First-principles data

| Crystal | Symmetry | System | Theory | Remark | Theoretical energy gap [eV] | experimental value |
|---|---|---|---|---|---|---|
| ordered NbAs$_{0.25}$P$_{0.75}$ | C2 | +2.4% (001) biaxial strain | r²SCAN | - | 0.0 | - |
| ordered Hf$_{0.5}$Zr$_{0.5}$Se$_{2}$ | I$\bar{4}$m2 | P = 1.5 GPa | GGA-PBE | - | 0.0 | - |
| ordered In$_{0.25}$Ga$_{0.75}$P | R3m | - | GGA-PBEsol | - | 1.0 | - |
| O3 Sn1 Zn2 | P3m1 | - | HSE | - | 0.0 | - |
| hexagonal BN | - | +2% (0001) biaxial strain | rev-vdW-DF2 | - | 3.3 | unstrained BN (hexagonal, P63/mmc): band gap 6.4 eV (approximate) |
| ordered Zr$_{0.25}$Ti$_{0.75}$O$_{2}$ | Cmmm | - | r2SCAN+rVV10 | - | 2.3 | - |
| Cu2 Mg1 S2 Se1 | P3m1 | P = 2 GPa | DFT-LDA | - | 0.0 | - |
| F3 Mn1 Na1 | Pm$\bar{3}$m | - | PBEsol0 | not the ground state | 3.4 | - |
| Ba3 Mg1 Nb2 O9 | P$\bar{3}$m1 | P = 7.5 GPa | HSE06@PBE | - | 4.7 | - |
| CsKH6SnO6 | R3 | - | GLLB-SC | - | 6.9 | - |
| ordered In$_{0.125}$Ga$_{0.5}$Al$_{0.375}$N | Cm | ε_[001] = +3%, uniaxial | HSE06@PBE | - | 2.7 | - |
| Li2 Mn1 O8 V3 | R3m | ε_[0001] = -0.5%, uniaxial | revTPSS | - | 0.4 | - |
| SnCSi2O8 | Imm2 | - | HSE06@PBE | - | 4.2 | - |
| Yb | Fm-3m | - | PBEsol+SOC | - | 0.0 | Yb (phase not stated): band gap 0 eV (a metal, no gap) |
| ordered ZrS$_{1.8}$Se$_{0.2}$ | P3m1 | at the lattice parameters of Sn$_{5}$S$_{9}$Se | HSE06@PBE | - | 1.4 | - |
| ordered Ga$_{1.5}$Al$_{0.5}$O$_{3}$ | Cm | P = 3 GPa | RPBE+D3 | - | 2.8 | Ga1.5Al0.5O3 (alloy, monoclinic beta, C2/m): band gap 5.15 eV (film, XPS energy loss onset) |